Computed values

Compound & Space group & System & measured & Functional & Remark & Result \\
\hline
Ga1 Te1 & - & V$_{Ga}^{0}$ in a sheet, 36-atom cell & - & DFT-PBE & - & computed largest energy gap near the Fermi level 0.763 eV; computed energy separation between the highest filled and lowest empty states 0.000 eV \\
Ge1 Sb2 Se4 & - & Ge$_{Se}^{0}$ (site 4 of 4) in a sheet, 28-atom cell & - & vdW-DF2 & - & computed largest energy gap near the Fermi level 0.474 eV; computed energy separation between the highest filled and lowest empty states 0.000 eV \\
ordered Ge$_{0.1}$Si$_{0.9}$ & I-4 & Si$_{Ge}^{0}$, 40-atom cell & - & PBE0@PBE & - & computed largest energy gap near the Fermi level 1.724 eV; computed energy separation between the highest filled and lowest empty states 1.724 eV \\
benitoite (BaTiSi$_3$O$_9$) & - & H$_{i}^{0}$, 28-atom cell & - & r2SCANh & - & computed largest energy gap near the Fermi level 3.748 eV; total magnetic moment per cell 1 Bohr magnetons; largest on-site spin moment 0.770 Bohr magnetons \\
Al1 Ga2 In3 P6 & P3m1 & Si$_{Ga}$ (site 1 of 2), 1 in 6 & - & revPBE+D3(BJ) & doubtful & computed largest energy gap near the Fermi level 0.437 eV \\
In1 O7 Sc1 Si2 & C2 & - & - & MS2 & - & computed largest energy gap near the Fermi level 4.020 eV; computed energy separation between the highest filled and lowest empty states 4.020 eV \\
Ge2 N4 Si1 & I-42d & Si$_{Ge}^{0}$, 28-atom cell & - & HSE06@PBE & - & computed largest energy gap near the Fermi level 4.141 eV; computed energy separation between the highest filled and lowest empty states 4.141 eV \\
La2Si2O7 & P21/m & - & - & DFT-r2SCAN & - & computed largest energy gap near the Fermi level 5.482 eV; computed energy separation between the highest filled and lowest empty states 5.482 eV \\
ordered Cd$_{0.25}$Zn$_{0.75}$O & P3m1 & Zn$_{Cd}^{0}$, 32-atom cell & Cd0.25Zn0.75O (alloy, P63mc): band gap = 2.46 eV (film, near-band-edge luminescence) & revPBE & - & computed largest energy gap near the Fermi level 0.414 eV; computed energy separation between the highest filled and lowest empty states 0.414 eV \\
Hf1 O8 Ti1 Zr2 & Fmm2 & Y$_{Zr}$, 1 in 4 & - & DFT-PBE & - & computed largest energy gap near the Fermi level 3.325 eV; computed energy separation between the highest filled and lowest empty states 0.000 eV \\
ordered Sn$_{0.25}$Si$_{0.75}$C & P3m1 & B$_{C}$ (site 1 of 4), under -1.5% of biaxial strain in the (0001) plane (on the ordered crystal's own axes), 1 in 16 & - & DFT-r2SCAN & - & computed largest energy gap near the Fermi level 1.241 eV; computed energy separation between the highest filled and lowest empty states 0.000 eV \\
ordered Mg$_{0.8}$Zn$_{0.2}$O & R-3m & - & - & DFT-HSE06 & - & computed largest energy gap near the Fermi level 5.263 eV; computed energy separation between the highest filled and lowest empty states 5.263 eV \\
Cr1 Ge1 Te3 & - & 2D sheet & - & rSCAN & - & computed largest energy gap near the Fermi level 0.534 eV; computed energy separation between the highest filled and lowest empty states 0.534 eV \\
α-Al$_2$O$_3$ & - & Ga$_{Al}$, 1 in 16 & undoped Al2O3 (hR10, R-3c): band gap = 8.7 eV (ceramic, >99% purity) & mBJ & - & computed largest energy gap near the Fermi level 7.203 eV; computed energy separation between the highest filled and lowest empty states 7.203 eV \\
Al4 Bi2 O9 & Pbam & V$_{O}^{0}$ (site 3 of 4), 30-atom cell & - & HSEsol & - & computed largest energy gap near the Fermi level 2.304 eV; computed energy separation between the highest filled and lowest empty states 2.304 eV \\
GaAlAsSb & R3m & neutral Al-on-Ga antisite, 28-atom cell & - & LAK & - & computed largest energy gap near the Fermi level 0.249 eV; computed energy separation between the highest filled and lowest empty states 0.249 eV \\